Simulation summary

## orthorhombic PdIrGe2(100) (Pmn2_1), 7.3 Å thin film
LDA results
work function: 4.9 eV

## monoclinic CSi7 (C2/m)
GFN1-xTB (tight binding) results
density of states within about 0.4 eV of the Fermi level: 0.606 states/eV per atom

## In3Al2Sb5 (Imm2), (100) surface, 6.8 Å film
r2SCAN results
ionization energy: 5.0 eV

## tetragonal Rh3Ti2Mg (P4/mmm), neutral titanium-on-rhodium antisite (Ti_Rh) (next to 4 Mg, 6 Rh and 4 Ti), 24-atom simulation cell, with respect to the elemental phases
r2SCAN results
formation energy: 2.5 eV

## monoclinic VLaO4, hydrogen replacing oxygen (H_O) (site 1 of 4), 1 out of 16
PBEsol+DMFT results
largest lasting moment of a d shell in the paramagnet: 0.983 μB
largest instantaneous moment of a d shell: 1.646 μB

## Ca2Zn3Ga4Al (P-4m2), neutral Zn-on-Ga antisite (site 2 of 3), 40-atom cell, from the pure elements
HSE06 results
remark: doubtful: it includes the strain energy of another functional's geometry
formation energy: 0.2 eV

## L12 Pd3Ti, tungsten replacing titanium (W_Ti), 1 out of 8
r2SCAN results
density of states within about 0.4 eV of the Fermi level: 0.986 states/eV per atom

## trigonal MnMg2I6 (P-31m)
LDA results
magnetic moment: 0.6 μB per atom

## orthorhombic InMgCa3(001) (Cmcm), 10.9 Å thin film
r2SCAN results
mean distance to the nearest neighbour: 3.261 Å
distance between the film's outermost nuclei: 8.598 Å
shortest distance between two atoms: 3.219 Å

## tetragonal Ni2Mo (I4/mmm)
r2SCAN results
density of states within about 0.2 eV of the Fermi level: 0.965 states/eV per atom
mean Fermi velocity: 3.383 10⁵ m/s

## rhombohedral V2Zn3MgO8 (R-3m)
MACE-MPA-0 (machine-learned potential) results
shear modulus (Hill average): 51.05 GPa
Young's modulus (Hill average): 137.9 GPa
highest zone-centre vibration of the computed cell: 704.6 cm⁻¹
energy of mixing from Mg2VO4 and Zn2VO4 in the Fd-3m structure: -1.877 meV/atom
Poisson's ratio (Hill average): 0.351
longitudinal speed of sound in a polycrystal: 6.771 km/s

## GaTi2C MAX phase (P6_3/mmc), cobalt replacing gallium (Co_Ga), 1 out of 8
PBEsol+DMFT results
largest lasting moment of a d shell in the paramagnet: 0.696 μB
largest instantaneous moment of a d shell: 1.584 μB

## Fe3Ge (Fm-3m), Na substituting for Fe (next to 4 Fe and 4 Ge), 1 in 24
PBEsol+DMFT results
largest lasting moment of a d shell in the paramagnet: 2.445 μB
largest instantaneous moment of a d shell: 2.674 μB

## monoclinic NbBiBa2O6 (C2/c), zirconium replacing bismuth (Zr_Bi), 1 out of 4
DD-RSH-CAM results
calculated widest gap near the Fermi level: 2.078 eV
calculated gap between filled and empty levels: 1.590 eV
net spin moment of the cell: 1 μB
largest spin moment on one atom: 0.509 μB
measured: NbBiBa2O6 (double perovskite, R-3): band gap 2.8 eV (film, 300 K, UV-vis-NIR absorption)

## HfZr4PtS12 (C2/m)
r2SCAN+D3(BJ) results
mean distance from Pt to its 6 nearest neighbours: 2.432 Å
mean distance from Hf to its 6 nearest neighbours: 2.530 Å

## monoclinic AgBS2(001) (C2/c), 11.6 Å thin film
BEEF-vdW results
ionization energy: 6.2 eV

## monoclinic InSn2SbTe5 (P2_1), two-dimensional structure, 2 layers thick
HSE06 results
calculated band gap: 1.2 eV

## TaNb3C2N2 (P-6m2), (11-20) surface, 4.5 Å film
optB88-vdW results
work function: 4.2 eV

## monoclinic ReZrS4 (C2/m), two-dimensional structure, 3 layers thick
r2SCAN+rVV10 results
cleavage energy: 0.4 J/m²

## triclinic GaIn4BAs6 (P1), neutral indium vacancy (V_In) (site 3 of 4), 36-atom simulation cell, with respect to the elemental phases
r2SCAN+D4 results
remark: doubtful: it includes the strain energy of another functional's geometry
formation energy: 3.2 eV

## Sc3CoAu2 (P4/mmm)
LDA results
remark: doubtful: it includes the strain energy of another functional's geometry
formation energy: -0.7 eV per atom

## Bi2O2BrI, neutral iodine-on-bromine antisite (I_Br) in a sheet, periodic cell with 24 atoms
r2SCAN+D4 results
remark: doubtful
electron affinity: 4.7 eV

## tetragonal CuCo4Sc5(110) (P4/mmm), 6.5 Å thin film
PET-OMat-S (machine-learned potential) results
surface energy: 1.5 J/m²

## Hf2NbGa (P4/mmm), (110) surface, 7.3 Å film
BEEF-vdW results
calculated band gap: 0.0 eV